Computed values

## Sr2MgBiO6 (Fm-3m)
GGA-PBE results
atomic volume: 14 Å³/atom

## trigonal C7Si (P3m1, #156)
GFN1-xTB (tight binding) results
atomic volume: 7 Å³/atom

## rhombohedral Bi3SbTe6 (R3m, #160), -2% biaxial strain in the (0001) plane
MACE-MPA-0+D3(BJ) (machine-learned potential) results
atomic volume: 33 Å³/atom

## monoclinic Pt2NiCu3 (Cm, #8), -3% biaxial strain in the (001) plane
EAM (force field) results
atomic volume: 12 Å³/atom

## orthorhombic Zr3N2O3 (Cmc21, #36), -2% biaxial strain in the (100) plane
GGA-PBEsol results
atomic volume: 14 Å³/atom

## PbSnTe2 (P4/mmm), +0.75% uniaxial strain along [100]
GGA-PBEsol results
atomic volume: 32 Å³/atom

## orthorhombic AgTaW2 (Cmm2, #35)
PET-OMat-S (machine-learned potential) results
atomic volume: 17 Å³/atom

## orthorhombic PbMg2SeTe2 (Imm2, #44), +1% uniaxial strain along [010]
GGA-PBEsol results
atomic volume: 35 Å³/atom

## monoclinic ordered MoS1.25Se0.75 (Pm, #6), -0.8% biaxial strain in the (001) plane
PBE+D3(BJ) results
atomic volume: 18 Å³/atom

## rhombohedral TaNbCN (R3m, #160)
PET-OMAD-S (machine-learned potential) results
atomic volume: 11 Å³/atom

## TaVC (P3m1)
GGA-PBE results
atomic volume: 13 Å³/atom

## PdNi5Al6 (C2/m), +1.5% biaxial strain in the (010) plane
SevenNet-l3i5 (machine-learned potential) results
atomic volume: 13 Å³/atom

## tetragonal LuNbO4 (P-4m2, #115)
GGA-PBE results
atomic volume: 12 Å³/atom

## 2H-NbSe2, +0.5% biaxial strain in the (0001) plane
GFN1-xTB (tight binding) results
remark: doubtful: it relaxed to a cell whose proportions differ from the given one's by over 8%
atomic volume: 18 Å³/atom
lab value: unstrained NbSe2 (P63/mmc): volume 21.44 Å³/atom (diffraction)

## monoclinic Sc2In3BN6 (Cm, #8)
GGA-PBE results
atomic volume: 13 Å³/atom

## rhombohedral RuCoSi4 (R-3m, #166), at 2 GPa
GGA-PBEsol results
atomic volume: 13 Å³/atom

## tetragonal Ti7C3N4 (I4mm, #107)
GFN1-xTB (tight binding) results
atomic volume: 9 Å³/atom

## rhombohedral PbSi4 (R3m, #160)
GGA-PBEsol results
atomic volume: 23 Å³/atom

## SiO2 (Cmcm)
GGA-PBEsol results
atomic volume: 19 Å³/atom
lab value: SiO2 (P3221): volume 12.58 Å³/atom (298 K, diffraction)

## MgZnSiO4 (Imma), -1.2% uniaxial strain along [010]
rigid-ion Morse (force field) results
atomic volume: 9 Å³/atom

## trigonal NbSnSe4 (P-3m1, #164)
PBE+D3(BJ) results
atomic volume: 23 Å³/atom

## orthorhombic ordered Cd0.8Zn0.2Se (Imm2, #44)
r²SCAN results
atomic volume: 28 Å³/atom

## trigonal ordered In0.5Al0.5N (P3m1, #156)
SevenNet-0 (machine-learned potential) results
atomic volume: 13 Å³/atom

## GaN, -2% uniaxial strain along [1-100]
GGA-PBEsol results
atomic volume: 11 Å³/atom
lab value: unstrained GaN (P63mc): volume 11.52 Å³/atom (diffraction)